Mg4Ru (I4/m)
functional: r²SCAN
shortest Mg–Ru bond length: 2.70 Å

Y3Mg3C (Fd-3m)
functional: r²SCAN
elastic constant C11: 115 GPa
elastic constant C12: 34.5 GPa
elastic constant C44: 31.4 GPa

Mg12In3Sn (P4/mmm)
functional: r²SCAN
lightness (L*): 91
CIELAB a* (+ red, − green): 1
CIELAB yellow-blue coordinate b*: 0.00
CIELAB chroma C*: 1

Zr2Cu3AuAl2 (P3m1)
functional: r²SCAN
N(EF): 0.38 per eV per atom

CaAu2SiTe4 (I222)
functional: HSE
computed band gap: 1.0 eV

Dy2NiMnO6 double perovskite
functional: r²SCAN+U
formation enthalpy: -2.9 eV atom⁻¹

MgBi2 (C2/m)
functional: r²SCAN+rVV10
wavelength of the reflectance dip: 410 nm
reflectance at the dip: 56 %

Sc6In2O (Fm-3m)
functional: r²SCAN
lightness (L*): 77
CIELAB a* (+ red, − green): -3
CIELAB yellow-blue coordinate b*: 9
CIELAB chroma C*: 10

Pd9AuSb2 (P4/mmm)
functional: r²SCAN
plasma energy ħω_p: 2.69 eV
vF,rms: 3.01 ×10⁵ m/s
product of electrical resistivity ρ and carrier mean free path λ: 24.2 ×10⁻¹⁶ Ω m²
smallest intraband plasma frequency: 2.21 eV
plasma frequency along the direction where it is highest: 2.89 eV
ρ0λ along the best axis: 22.1 ×10⁻¹⁶ Ω m²

NiB (I41/amd)
functional: r²SCAN
N(EF): 0.62 per eV per atom

melilite-type Sr2ZnGe2O7
functional: HSE
computed band gap: 5.0 eV
experiment: band gap = 4.31 eV (powder, 295 K, diffuse reflectance)

Ag3Zn2 (Immm)
functional: r²SCAN
4d-projected electron count per Ag site in the occupied bands: 9.9
DOS-weighted average of E − EF over occupied Ag 4d states: -5.23 eV
3d-projected electron count per Zn site in the occupied bands: 10
DOS-weighted average of E − EF over occupied Zn 3d states: -7.81 eV